Simulation summary

- BaRbFe₄As₄ [Cmmm], spins ferromagnetic: PBE formation energy per atom -0.40 eV/atom
- AlIn4GaTe3Se3, sheet, -1.5% biaxial strain in its plane: r2SCAN (remark: doubtful) electron affinity χ 3.55 eV
- CuSn [P4/mmm]: PBE minimum optical phonon frequency ω_min at the Γ point (imaginary modes negative) 68.32 cm-1
- InAl2PAs2 [Imm2], on the lattice of GaAl2PAs2: PBE (remark: without LO-TO splitting) top zone-centre optical mode 458 cm-1
- C [Fd3̄m], -1% uniaxial strain along [110]: r²SCAN+D3(BJ) E_strain 2.152 meV/atom, tension-positive uniaxial stress -12.42 GPa
- Sn₃Ge₂C₉ [R3m]: PET-OMat-S (machine-learned potential) volume per atom 12.1 Å^3/atom
- TiSn₃Te₈ [P3̄m1]: PBE density of states within about 0.4 eV of the Fermi energy 0.613 states/eV per atom
- ordered Zn₀.₅Hg₀.₅Te [R3m], +1% biaxial strain in the (0001) plane: PBE minimum optical phonon frequency ω_min at the Γ point (imaginary modes negative) 28.20 cm-1
- NbW₂Mo [P2/m]: PBEsol density of states within about 0.4 eV of the Fermi energy 0.444 states/eV per atom
- ZnIn2S4, sheet, -2.4% biaxial strain in its plane: PBE (remark: without LO-TO splitting) top zone-centre optical mode 372 cm-1
- Sb2Te3, sheet: PBE mean 2D Young's modulus 55.45 N/m
- Sn₂GeTe₃S₂Se [P3m1], on the lattice of Sn2PtTe3S2Se: LDA calculated VBM–CBM gap 0.00 eV
- Sn₃SSeTe [Cm], on the lattice of Ge3SSeTe: PBE mean nearest-neighbour distance 2.780 Å, average first-shell bond length around the Sn site 2.896 Å
- Na4CdTl3 [P-4m2], -2% biaxial strain in the (100) plane: revPBE volume per atom 27.8 Å^3/atom
- AuTeI [P2₁/c], +3% biaxial strain in the (010) plane, other dimensions held: PBE+D3(BJ) calculated direct band gap 0.972 eV [lab value: unstrained AuTeI (P21/c): optical gap 0.9 eV (approximate value, spectral reflectance)]
- Hf₃TaTi₂N₆ [C2/m], -4.5% biaxial strain in the (001) plane: PET-OMAD-S (machine-learned potential) E_strain 79.62 meV/atom, mean in-plane stress σ∥ (positive = tensile) -28.30 GPa
- InGaSeTe [P4mm]: WC (remark: doubtful: the k-mesh, or the interpolation on it, may be too coarse) density of states within about 0.2 eV of the Fermi energy 0.438 states/eV per atom
- MgY₂VO₆ [P2₁/c]: PBE+U highest spin moment of any atom 0.990 μB
- LiO [P4₂/mmc]: PBE volume per atom 11.1 Å^3/atom [lab value: LiO (P63/mmc): volume 8.47 Å³/atom (diffraction)]
- BaMnSb₂ [I4/mmm]: PBE formation energy per atom -0.54 eV/atom
- V₂NbMoO₈ [Cmmm], -1% biaxial strain in the (100) plane: PBE volume per atom 10.7 Å^3/atom
- SnMoTe4 [P21/m], at 2 GPa: PBE+D3(BJ) unit-cell parameter a 6.669 Å, cell parameter along the b axis 3.665 Å, unit cell dimension c 12.87 Å, volumetric mass density 7.789 g/cc, mean nearest-neighbour distance 2.813 Å, shortest Sn–neighbor distance in the first coordination shell 2.878 Å
- HfNbN₂ [P6̄m2], at 15 GPa: PBEsol volumetric strain -4.315 %
- 2H-GaP: PBEsol (remark: doubtful) static dielectric constant ε0 12.3 [lab value: GaP (zincblende, F-43m): static permittivity 11.1 (298 K)]
- ordered Hg₀.₅Cd₀.₅Se [P3m1]: SevenNet-0 (machine-learned potential) volume per atom 30.5 Å^3/atom
- K₃MoF₆ [Fm3̄m], at 15 GPa: MACE-MPA-0 (machine-learned potential) volume per atom 15.3 Å^3/atom
- ordered Ge₀.₇₅Sn₀.₂₅ [C2/m], +3% shear strain between [001] and [010]: PBEsol mean nearest-neighbour distance 2.506 Å, shortest Ge–neighbor distance in the first coordination shell 2.441 Å, distance from Ge to its farthest first-shell neighbor 2.623 Å
- CoPt₄Pd₃Si₈ [Pm], +3.6% uniaxial strain along [100], other dimensions held: PET-OMat-S (machine-learned potential) E_strain 12.74 meV/atom, tension-positive uniaxial stress 7.353 GPa
- LiCu4BiO4 [C2], -1.5% biaxial strain in the (001) plane: MACE-MPA-0 (machine-learned potential) E_strain 1.127 meV/atom, mean in-plane stress σ∥ (positive = tensile) -0.881 GPa
- C15 TaV2 [Fd-3m], -1% uniaxial strain along [001]: r2SCAN volumetric mass density 10.51 g/cc, mean nearest-neighbour distance 2.643 Å, shortest Ta–neighbor distance in the first coordination shell 2.922 Å, distance from Ta to its farthest first-shell neighbor 3.073 Å, mean strain normal to the load axis 0.412 %
- Pb₂ZrTiO₆ [Pmm2], +1.5% uniaxial strain along [100], other dimensions held: PBEsol (remark: doubtful) conduction-band effective mass 1.01 m_0
- MnPdAs [P6̄2m]: LAK net magnetization 1.36 μB/atom